{"compound": "monoclinic VBrCl", "space_group": "#8", "system": "+1% uniaxial deformation along [100]", "method": "PBE+D3(BJ)", "maximum site-projected spin moment [μB]": 2.336, "ΔE vs. the undeformed cell [meV per atom]": 0.357, "σ_uniaxial (tensile > 0) [GPa]": 0.511}
{"compound": "tetragonal BaAg2Se2", "space_group": "#139", "method": "PET-OMAD-S (machine-learned potential)", "volume [Å³ per atom]": 23.9}
{"compound": "Hg2Zn2S3Se", "space_group": "P3m1", "method": "RPBE", "volume [Å³ per atom]": 25.6}
{"compound": "tetragonal CsPbBr2Cl", "space_group": "#123", "system": "biaxially strained by -2% in the (110) plane", "method": "LDA", "lowest q = 0 optical phonon frequency ν_opt (minus sign if imaginary) [cm^-1]": -64.14}
{"compound": "orthorhombic ordered In0.75Ga0.25Sb", "space_group": "#25", "method": "PBEsol", "compression modulus [GPa]": 45}
{"compound": "orthorhombic TaNbSe5", "space_group": "#63", "system": "under 3 GPa pressure", "method": "r2SCAN", "electronic density of states near the Fermi level (within about 0.4 eV) [states/eV per atom]": 0.438}
{"compound": "tetragonal B3P2As", "space_group": "#119", "method": "GFN1-xTB (tight binding)", "lowest q = 0 optical phonon frequency ν_opt (minus sign if imaginary) [cm^-1]": 191.1}
{"compound": "monoclinic Na2CoRuO4", "space_group": "#12", "method": "r2SCAN", "maximum site-projected spin moment [μB]": 2.693}
{"compound": "rhombohedral In6WO12", "space_group": "#148", "system": "uniaxial ε_[1-100] = +1%, ε_⊥ = 0", "method": "HSE06@PBE", "calculated direct band gap [eV]": 3.595}
{"compound": "trigonal Co2OTe", "space_group": "#156", "method": "PBEsol", "formation enthalpy [eV atom⁻¹]": -0.29}
{"compound": "Ti2CSi", "space_group": "R-3m", "method": "RPBE", "electronic density of states near the Fermi level (within about 0.2 eV) [states/eV per atom]": 0.509, "⟨v_F⟩ [10⁵ m/s]": 3.874}
{"compound": "cubic spinel cadmium indium oxide", "method": "PBE", "lattice constant a [Å]": 9.304, "density ρ [g/cc]": 6.698, "⟨d_NN⟩ [Å]": 2.212, "minimum first-shell distance around In [Å]": 2.209, "longest In–neighbour distance in the first coordination sphere [Å]": 2.209, "experiment": "a = 9.167 Å (spinel), density 6.92 g/cm³ (spinel, powder)"}
{"compound": "trigonal AuNiSn2", "space_group": "#162", "method": "LDA", "remark": "doubtful", "electronic density of states near the Fermi level (within about 0.4 eV) [states/eV per atom]": 0.448}
{"compound": "monoclinic CdSnGe2O7", "space_group": "#5", "system": "-2% uniaxial deformation along [100]", "method": "r2SCAN", "volume [Å³ per atom]": 12.9}
{"compound": "rhombohedral CaPdF6", "space_group": "#148", "system": "biaxially strained by -1% in the (0001) plane", "method": "HSE06@PBE", "calculated VBM–CBM gap [eV]": 4.50}
{"compound": "tetragonal Sr2Fe2OS2F2", "space_group": "#139", "method": "revTPSS", "calculated VBM–CBM gap [eV]": 0.00}
{"compound": "orthorhombic TiC (titanium monocarbide)", "space_group": "#71", "system": "in the unit cell of TiB", "method": "WC+SOC", "electronic density of states near the Fermi level (within about 0.4 eV) [states/eV per atom]": 0.168}
{"compound": "SnTa2S4Se2", "system": "sheet", "method": "PBEsol", "⟨d_NN⟩ [Å]": 2.522, "vertical distance between the top and bottom atoms [Å]": 4.002, "lattice constant a [Å]": 3.233, "cell length b [Å]": 20.27, "avg. NN distance at the Sn site (4 neighbors) [Å]": 2.769}
{"compound": "monoclinic Bi2Sb2STe5", "space_group": "#12", "method": "MACE-MPA-0+D3(BJ) (machine-learned potential)", "formation enthalpy [eV atom⁻¹]": -0.22}
{"compound": "zinc-blende indium(III) nitride", "system": "biaxially strained by -0.8% in the (001) plane", "method": "GFN1-xTB (tight binding)", "remark": "without LO-TO splitting", "highest phonon wavenumber at q = 0 (without LO–TO splitting) [cm^-1]": 428, "experiment": "InN (F-43m): highest zone-centre phonon 457 cm⁻¹ (film, Raman scattering)"}
{"compound": "SiPS3", "space_group": "Pc", "method": "HSE06", "calculated direct band gap [eV]": 2.471}
{"compound": "W5S6Se4", "space_group": "Cm", "system": "-1.6% biaxial strain in the (001) plane", "method": "mBJ", "calculated VBM–CBM gap [eV]": 1.19}
{"compound": "monoclinic CaTiCl5", "space_group": "#15", "system": "-0.75% uniaxial deformation along [001]", "method": "PET-OMat-S (machine-learned potential)", "volume [Å³ per atom]": 27.3}
{"compound": "cubic titanium dihydride", "system": "under 6 GPa pressure", "method": "PBE", "lattice constant a [Å]": 4.365, "density ρ [g/cc]": 3.985, "⟨d_NN⟩ [Å]": 1.890, "minimum first-shell distance around Ti [Å]": 1.890, "longest Ti–neighbour distance in the first coordination sphere [Å]": 1.890, "volume change [%]": -3.873, "experiment": "TiH2 (Fm-3m) at ambient pressure: a = 4.465 Å (diffraction); TiH2 (fcc, Fm-3m) at ambient pressure: density 3.75 g/cm³"}